DFT results

With r2SCAN meta-GGA, we obtain for orthorhombic AgVO3 (silver vanadium trioxide) (Fmmm) a net magnetic moment of 0.0 μB per atom.

Calculations on the orthorhombic PtSnO4(010) surface (P2_12_12) with r2SCAN meta-GGA yield a surface energy of 1.8 J/m².

With r2SCAN meta-GGA, we obtain for cubic RhIrP (F-43m) a net magnetic moment of 0.0 μB per atom.

With r2SCAN meta-GGA, we obtain for rutile-type ZrO2 (P42/mnm) a theoretical least direct gap of 4.13 eV. In the lab, ZrO2 (monoclinic, P21/c) shows a smallest direct gap of 5.3 eV (electron energy loss spectroscopy).

With r2SCAN+DMFT at 600 K with no U on the anions and a fixed double counting, we obtain for tetragonal LiMgMn2GeAs (P4mm) (double counting: fixed, bands: r2scan, kelvin: 600, wavelength: 5000) a paramagnet's gap in DMFT's optics of 0.0 eV, a reflectance at 5000 nm by DMFT of 71 %, an absorption coefficient at 5000 nm by DMFT of 15.2 per μm, a weight of the conductivity under 0.5 eV by DMFT, as a share of the bands' of 73 %, a solar absorptance of a flat surface by DMFT of 54 % and a daylight transmittance of a metal's 10 nm film by DMFT of 35 %.

With G0W0@r2SCAN, we obtain for rhombohedral SnBi3Sb6 (R3m) (start: r²SCAN) a lifetime of electrons at 2 eV by G0W0 of 17.1 fs, an inelastic mean free path of electrons at 2 eV by G0W0 of 13.7 nm, a lifetime of holes at 2 eV by G0W0 of 9.4 fs and an inelastic mean free path of holes at 2 eV by G0W0 of 6.4 nm.

With r2SCAN+rVV10, we obtain for trigonal PbSi2O6 (P-31m) a formation energy of -2.3 eV per atom.

Calculations on the (01-15) surface of YSnGeSi6O (R-3m) with r2SCAN meta-GGA yield a surface energy of 1.2 J/m².

Calculations on LiCdIn2 (P4/mmm) with r2SCAN meta-GGA yield a bulk modulus of 44 GPa.

Calculations on rhombohedral WMo3Se2S6 (R3m) with HSE06+D3 yield a formation energy of -0.9 eV per atom.

Calculations on monoclinic VO2 (vanadium(IV) oxide) (P2_1/c) with r2SCAN meta-GGA yield a shear modulus of 95 GPa and a Young's modulus of 250 GPa.

Calculations on tetragonal In2SiSe (I-42d) with G0W0@r2SCAN (with r2SCAN's spin-orbit coupling added) yield a theoretical least direct gap by G0W0 with spin-orbit coupling of 0.98 eV and a theoretical excess of the least direct gap over the band gap by G0W0 with spin-orbit coupling of 0.00 eV.